According to r2SCAN, KAgCdSeS [P-1] has a ρ of 4.432 g/cm3, a mean distance to the closest neighbouring atom of 2.609 Å, a unit-cell edge length a of 5.650 Å, a length of lattice vector b of 6.993 Å, a cell length c of 7.266 Å and a mean interatomic distance between selenium and its 3 nearest neighbouring atoms of 2.635 Å.
According to PBEsol, Ru3Mo3N4 [P4mm, No. 99] has a ρ of 9.775 g/cm3, a mean distance to the closest neighbouring atom of 2.044 Å, a unit-cell edge length a of 2.917 Å, a cell length c of 12.92 Å and a mean distance between the ruthenium site and the 5 closest atoms of 2.157 Å.
According to r2SCAN, MgHf3As4 [Pm-3m, No. 221] has a ρ of 8.961 g/cm3, a mean distance to the closest neighbouring atom of 2.710 Å, a unit-cell edge length a of 5.421 Å and a mean distance between the arsenic site and the 6 closest atoms of 2.710 Å.
According to r2SCAN, AgLiCdO2 [C2/m, No. 12] has a ρ of 6.692 g/cm3, a mean distance to the closest neighbouring atom of 2.024 Å, a unit-cell edge length a of 11.41 Å, a length of lattice vector b of 3.371 Å, a cell length c of 6.692 Å and an angle between the a and c axes of the conventional cell of 91.95 deg.
At the r2SCAN level, BaAl2C2 [P-3m1, No. 164] shows a ρ of 4.687 g/cm3, a mean distance to the closest neighbouring atom of 2.282 Å, a unit-cell edge length a of 3.551 Å, a cell length c of 6.987 Å and a mean distance between the barium site and the 18 closest atoms of 3.303 Å.
At the r2SCAN level, ordered InTe0.5Se0.5 [Ima2, No. 46] shows a ρ of 5.853 g/cm3, a mean distance to the closest neighbouring atom of 2.892 Å, a unit-cell edge length a of 6.988 Å, a length of lattice vector b of 8.419 Å, a cell length c of 8.413 Å and a mean interatomic distance between tellurium and its 2 nearest neighbouring atoms of 2.825 Å.
According to r2SCAN, In4SbN3 [Pm-3m, No. 221] has a ρ of 7.489 g/cm3, a mean distance to the closest neighbouring atom of 2.585 Å, a unit-cell edge length a of 5.169 Å and a mean distance between the nitrogen site and the 6 closest atoms of 2.585 Å.
At the r²SCAN+D3(BJ) level, Sc3H2FBr3I3 [Cm, No. 8] shows a ρ of 4.857 g/cm3, a mean distance to the closest neighbouring atom of 2.490 Å, a unit-cell edge length a of 6.487 Å, a length of lattice vector b of 11.23 Å, a cell length c of 7.597 Å and an angle between the a and c axes of the conventional cell of 106.5 deg.
At the r2SCAN level, MgZr4Ag [P4/mmm] shows a ρ of 6.160 g/cm3, a mean distance to the closest neighbouring atom of 3.085 Å, a unit-cell edge length a of 3.144 Å, a cell length c of 13.56 Å and a mean distance between the silver site and the 12 closest atoms of 3.073 Å.
According to r2SCAN, CsYS2O8 [P-3m1, No. 164] has a ρ of 3.096 g/cm3, a mean distance to the closest neighbouring atom of 1.686 Å, a unit-cell edge length a of 5.466 Å, a cell length c of 8.580 Å and a mean distance between the yttrium site and the 6 closest atoms of 2.226 Å.
According to HSE06, sodium aluminate [I-42d, No. 122] has a ρ of 2.787 g/cm3, a mean distance to the closest neighbouring atom of 1.910 Å, a unit-cell edge length a of 5.015 Å, a cell length c of 7.768 Å and a mean distance between the sodium site and the 4 closest atoms of 2.353 Å. In the lab, NaAlO2 (Pna21) shows a density of 2.69 g/cm³.
According to r²SCAN+D3(BJ), SiSTe [R-3m] has a ρ of 4.614 g/cm3, a mean distance to the closest neighbouring atom of 2.472 Å, a unit-cell edge length a of 3.513 Å, a cell length c of 37.93 Å and a mean distance between the silicon site and the 3 closest atoms of 2.379 Å.
At the PBEsol level, ordered GeS0.8Te0.2 [I-4m2, No. 119] shows a ρ of 4.840 g/cm3, a mean distance to the closest neighbouring atom of 2.552 Å, a unit-cell edge length a of 4.870 Å, a cell length c of 17.91 Å and a mean distance between the germanium site and the 4 closest atoms of 2.615 Å.
According to PBEsol, ordered In0.5Al0.25Ga0.25Te [P1, No. 1] has a ρ of 5.840 g/cm3, a mean distance to the closest neighbouring atom of 2.786 Å, a unit-cell edge length a of 6.765 Å, a length of lattice vector b of 6.786 Å, a cell length c of 6.828 Å and a mean distance between the tellurium site and the 2 closest atoms of 2.642 Å.
At the r2SCAN level, orthorhombic iridium monosilicide shows a ρ of 12.96 g/cm3, a mean distance to the closest neighbouring atom of 2.404 Å, a unit-cell edge length a of 5.545 Å, a length of lattice vector b of 3.242 Å, a cell length c of 6.281 Å and a mean distance between the iridium site and the 10 closest atoms of 2.657 Å. In experiments on it, the density is 13.1 g/cm³ and a = 5.546 Å (powder, on the paper's own axes).
At the r2SCAN level, TaTiMo4 [P-3m1, No. 164] shows a ρ of 10.61 g/cm3, a mean distance to the closest neighbouring atom of 2.717 Å, a unit-cell edge length a of 4.439 Å, a cell length c of 5.617 Å and a mean distance between the titanium site and the 8 closest atoms of 2.756 Å.
At the r2SCAN level, Mn3PdPt2Ni6 [C2/m, No. 12] shows a ρ of 11.19 g/cm3, a mean distance to the closest neighbouring atom of 2.599 Å, a unit-cell edge length a of 9.006 Å, a length of lattice vector b of 5.228 Å, a cell length c of 6.389 Å and an angle between the a and c axes of the conventional cell of 90.38 deg.
According to r2SCAN, Sr2CaSbCl3 [P4/mmm, No. 123] has a ρ of 3.108 g/cm3, a mean distance to the closest neighbouring atom of 3.032 Å, a unit-cell edge length a of 6.268 Å, a cell length c of 6.029 Å and a mean interatomic distance between chlorine and its 4 nearest neighbouring atoms of 3.094 Å.
According to r2SCAN, TiRh2Cu [P4/mmm, No. 123] has a ρ of 9.803 g/cm3, a mean distance to the closest neighbouring atom of 2.626 Å, a unit-cell edge length a of 3.922 Å, a cell length c of 3.494 Å and a mean distance between the titanium site and the 12 closest atoms of 2.675 Å.
At the HSE06 level, Rb3Cl2Br [P-3m1, No. 164] shows a ρ of 2.916 g/cm3, a mean distance to the closest neighbouring atom of 3.364 Å, a unit-cell edge length a of 4.780 Å, a cell length c of 11.72 Å and a mean distance between the rubidium site and the 6 closest atoms of 3.382 Å.
At the r2SCAN level, LaPtPdAu [Pmmm, No. 47] shows a ρ of 13.56 g/cm3, a mean distance to the closest neighbouring atom of 2.976 Å, a unit-cell edge length a of 4.061 Å, a length of lattice vector b of 4.351 Å, a cell length c of 4.418 Å and a mean distance between the platinum site and the 12 closest atoms of 3.026 Å.
According to PBEsol, RhPtIrAl3 [P4mm, No. 99] has a ρ of 11.58 g/cm3, a mean distance to the closest neighbouring atom of 2.595 Å, a unit-cell edge length a of 2.898 Å, a cell length c of 9.756 Å and a mean distance between the iridium site and the 8 closest atoms of 2.592 Å.
According to r2SCAN, Ta2TiN3 [Cm] has a ρ of 11.99 g/cm3, a mean distance to the closest neighbouring atom of 2.184 Å, a unit-cell edge length a of 7.577 Å, a length of lattice vector b of 2.925 Å, a cell length c of 5.789 Å and an angle between the a and c axes of the conventional cell of 102.8 deg.
According to r2SCAN, Ba2AgCuBi2 [P-6m2, No. 187] has a ρ of 7.394 g/cm3, a mean distance to the closest neighbouring atom of 3.093 Å, a unit-cell edge length a of 4.865 Å, a cell length c of 9.467 Å and a mean distance between the bismuth site and the 3 closest atoms of 2.809 Å.